Simulation summary

crystal  symmetry  system  method  remark  average volume per atom [Å³/atom]  experiment
Hf1 In3 Nb2 Ti6  #65  -1.2% equibiaxial strain in (001)  HSE06 hybrid DFT  -  18.5  -
Al2 In3 N8 Sc3  #10  -  r²SCAN+D3(BJ)  -  11.0  -
As1 Cl5 Fr2  #107  -  PET-MAD-S 1.6 (machine-learned potential)  -  34.6  -
Cl3 P1  #173  under 1 GPa  HSE06+D3  -  28.2  -
Nb3MoS8  R3m  -  HSE06+D3(BJ)  -  17.6  -
Ag5 Pt2  #12  -  r²SCAN+rVV10  -  16.3  -
Ge2 O8 Sc1 Ta1  #119  -  DFT (PBEsol)  -  11.2  -
Ca2 Ga2 Sr1 Zn2  #166  -  r2SCAN meta-GGA  -  25.6  -
BaGa3Si  I4mm  -  MS0  -  21.8  -
Pb4ZnS4Se  R3m  -  DFT-LDA  -  23.1  -
La2S2BrI  Pmm2  -  rVV10  doubtful: it relaxed to a cell whose proportions differ from the given one's by over 8%  34.1  -
C2 Lu4 Sb1 Sn1  #187  -  DFT (PBEsol)  -  19.7  -
YPd2Sn  Fm-3m  at 2.5 GPa  AM05  -  18.4  YPd2Sn (Fm-3m) at ambient pressure: volume 18.81 Å³/atom (diffraction)
WN2  Fd-3m  +2.4% biaxial strain in the (001) plane  PET-OMAD-S (machine-learned potential)  -  26.1  unstrained WN2 (R-3m): volume 13.18 Å³/atom (diffraction)
Au2 Nb1 V1  #123  -0.75% equibiaxial strain in (110)  PET-OMat-S (machine-learned potential)  -  16.6  -
B2 Ba1 O6 Y1  #148  -  r2SCAN meta-GGA  -  14.3  -